Measurements on FeNi (P4/mmm) find a volume of 11.49 Å³/atom (diffraction). Within PW91, FeNi (Pm-3m, cubic) is found to have a volume of 11.7 A^3/atom.
Within DFT (r2SCAN), Ta2WCN2 (Pm, monoclinic) (ε_[001] = +2.4%, uniaxial) is found to have a volume of 11.5 A^3/atom.
MoPI (P-6m2, hexagonal) (at p = 1.5 GPa) was studied in rev-vdW-DF2, where its volume equals 20.2 A^3/atom.
InGaAlN3 (Cm, monoclinic) was studied in DFT (PBE), where its volume equals 12.7 A^3/atom.
Within SevenNet-l3i5 (machine-learned potential), RuIrGe (P4/nmm, tetragonal) (remark: doubtful: it relaxed to a cell whose proportions differ from the given one's by over 8%) is found to have a volume of 14.8 A^3/atom.
Within DFT (r2SCAN), Hf6NbC4N3 (R3m, rhombohedral) is found to have a volume of 12.0 A^3/atom.
GeSiO4 (Cmmm, orthorhombic) was studied in optB88-vdW, where its volume equals 8.9 A^3/atom.
In the lab, LiBGeO4 (I-4) shows a volume of 9.99 Å³/atom (diffraction). LiBGeO4 (I-4, tetragonal) was studied in DFT (PBEsol), where its volume equals 10.0 A^3/atom.
When CdSe (P63mc) is measured, the volume is 28.05 Å³/atom (diffraction). wurtzite CdSe was studied in DFT (LDA), where its volume equals 27.0 A^3/atom.
As measured, Cs2SiF6 (Fm-3m) at ambient pressure has a volume of 19.52 Å³/atom (diffraction). Within DFT (r2SCAN), Cs2SiF6 (Fm-3m, cubic) (at p = 2.5 GPa) is found to have a volume of 17.6 A^3/atom.
Within DFT (PBEsol), Hf3Zn (Pmm2, orthorhombic) is found to have a volume of 19.6 A^3/atom.
Within DFT (LDA), CoNiSi4 (P4/mmm, tetragonal) (at p = 6 GPa) is found to have a volume of 12.0 A^3/atom.